Calculated properties

At the TM level, CrSe2 (Pa-3) shows a volume of 18.2 Å³ per atom.

At the DFT-LDA level, FePd7 (Fm-3m) shows a volume of 13.9 Å³ per atom.

At the r²SCAN level, PdNb2 (C2/m) shows a volume of 16.8 Å³ per atom.

Experiment gives unstrained InN (P63mc) a volume of 15.39 Å³/atom (diffraction). At the HSE level, cubic InN (ε_biax = -1.6% in the (001) plane) shows a volume of 15.3 Å³ per atom.